Mo4Se5Te3 [Pm], -1.5% biaxial strain in the (001) plane, other dimensions held
functional: r2SCAN+D3(BJ)-ATM
remark: doubtful
one-third of the trace of the high-frequency dielectric tensor: 13.80
long-wavelength refractive index n_∞ averaged over polarisation directions: 3.715

CaSe2 [No. 139]
functional: r2SCAN
formation energy from the elements: -1.36 eV atom⁻¹

Zr4CP4 [No. 139], (001) in-plane biaxial strain of +1.5%, no out-of-plane cell relaxation
functional: PBEsol
frequency of the lowest Γ-point optical mode (negative values denote imaginary frequencies): 35.38 cm-1

RuCoNiAl6 [No. 156]
functional: SevenNet-l3i5 (machine-learned potential)
remark: without LO-TO splitting
highest phonon wavenumber at q = 0 (without LO–TO splitting): 329 cm-1

TiO2-II [Pbcn]
functional: vdW-DF-cx
calculated bandgap energy: 2.65 eV
measured: TiO2 (Pbcn): band gap = 3.18 eV (powder, nanostructure, valence-loss EELS and UV-VIS diffuse reflectance)

AcN [No. 186], (0001) in-plane biaxial strain of +1.5%, no out-of-plane cell relaxation
functional: PBEsol
average DOS within approximately ±0.2 eV of the Fermi level: 0.069 states/eV per atom

In3BSb4 [Pm]
functional: PBE
density: 5.600 g/cm^3
⟨d_NN⟩: 2.589 Å
unit-cell parameter a: 7.328 Å
b lattice parameter: 4.387 Å
lattice parameter c: 7.770 Å
β angle of the conventional unit cell: 90.04 °

TlInSeTe [No. 46], biaxial ε_∥ = -1%, (010) plane
functional: PBE
calculated minimum vertical band gap: 0.353 eV